Simulation summary

DFT (r2SCAN) run on B2 TiRu [Pm-3m] finished: volume = 14.4 A^3/atom; vs experiment: volume 14.42 Å³/atom (diffraction)
DFT (r2SCAN) run on beta-CaAlF5 finished: volume = 12.9 A^3/atom; vs experiment: CaAlF5 (C2/c): volume 13.09 Å³/atom (diffraction)
r²SCAN+rVV10 run on InSb0.378P0.622 [F-43m, cubic], random solid solution finished: volume = 28.6 A^3/atom
DFT (r2SCAN) run on Zr6FeTe2 [P-62m, hexagonal] finished: volume = 21.4 A^3/atom
DFT (r2SCAN) run on w-InN finished: volume = 15.6 A^3/atom; vs experiment: volume 15.39 Å³/atom (diffraction)
r²SCAN+rVV10 run on HoTmGeBr2 [P3m1, trigonal] finished: volume = 27.8 A^3/atom
r²SCAN+U run on Ba2NiF6 [I4/mmm, tetragonal] finished: volume = 14.9 A^3/atom
DFT (r2SCAN) run on Ga1.25Rh0.75Se3 [Cc], random alloy (remark: The cell didn't keep the structure that is given, since its atoms moved up to 0.9 Å from their sites, so its values are those of a distorted form) finished: volume = 23.7 A^3/atom
DFT (r2SCAN) run on Y3Ir [Pnma] finished: volume = 27.2 A^3/atom
r²SCAN+rVV10 run on MgAu2F12 [P-4m2] finished: volume = 15.0 A^3/atom
r²SCAN+rVV10 run on C12H12Eu2O16 [P-1, triclinic] finished: volume = 10.2 A^3/atom; vs experiment: volume 10.53 Å³/atom (296 K, diffraction)
DFT (r2SCAN) run on Sc0.5Y0.5Ni4As2 [P42/mnm, tetragonal], random solid solution finished: volume = 13.5 A^3/atom
r²SCAN+rVV10 run on Cu0.125Ag0.875InSe2 [I-42d, tetragonal], random solid solution finished: volume = 27.1 A^3/atom
r²SCAN+rVV10 run on ICl3 [P21/c] finished: volume = 30.1 A^3/atom; vs experiment: ICl3 (P-1): volume 30.47 Å³/atom (diffraction)
DFT (r2SCAN) run on Cu5Si2S7 [Cc, monoclinic] finished: volume = 17.4 A^3/atom; vs experiment: volume 17.54 Å³/atom (diffraction)
DFT (r2SCAN) run on AuIn0.524Al1.476 [Fm-3m, cubic], random solid solution finished: volume = 19.5 A^3/atom
r²SCAN+U run on Sr2V0.25Ir0.75O4 [I4/mmm], random alloy finished: volume = 13.6 A^3/atom
DFT (r2SCAN) run on V1.25Cr3.75Si3 [I4/mcm, tetragonal], random solid solution finished: volume = 12.5 A^3/atom
r²SCAN+rVV10 run on MoTe1.267S0.733 [P63/mmc, hexagonal], random solid solution finished: volume = 23.4 A^3/atom
DFT (r2SCAN) run on PdO2 [P42/mnm] finished: volume = 10.7 A^3/atom
DFT (r2SCAN) run on gamma-TiAl finished: volume = 16.1 A^3/atom
DFT (r2SCAN) run on Ba2Sn0.389Zr0.611O4 [I4/mmm, tetragonal], random solid solution finished: volume = 16.7 A^3/atom
DFT (r2SCAN) run on Y5Ge2.25Ga0.75 [P63/mcm, hexagonal], random solid solution finished: volume = 25.5 A^3/atom
DFT (r2SCAN) run on Nb3Te0.25Ga0.75 [Pm-3n, cubic], random solid solution finished: volume = 17.5 A^3/atom
DFT (r2SCAN) run on Mn0.5Sc0.5S [Fm-3m, cubic], random solid solution finished: volume = 17.5 A^3/atom
r²SCAN+rVV10 run on CuF3 [C2/m, monoclinic] finished: volume = 11.8 A^3/atom
DFT (r2SCAN) run on Nb2Ga0.5Sn0.5C [P63/mmc, hexagonal], random solid solution finished: volume = 15.2 A^3/atom
DFT (r2SCAN) run on Mn3Ni0.25Cu0.75N [Pm-3m, cubic], random solid solution finished: volume = 12.0 A^3/atom
DFT (r2SCAN) run on Bi2Ti4O11 [C2/c] finished: volume = 12.3 A^3/atom; vs experiment: volume 12.19 Å³/atom (diffraction)
DFT (r2SCAN) run on Mg3Nb6O11 [P-3m1, trigonal] finished: volume = 11.8 A^3/atom; vs experiment: volume 11.80 Å³/atom (diffraction)
DFT (r2SCAN) run on BeSiAsP [Cc, monoclinic] finished: volume = 17.8 A^3/atom
r²SCAN+rVV10 run on Sr2Sn(Se4)(OH)6·6H2O [P-1, triclinic] finished: volume = 11.0 A^3/atom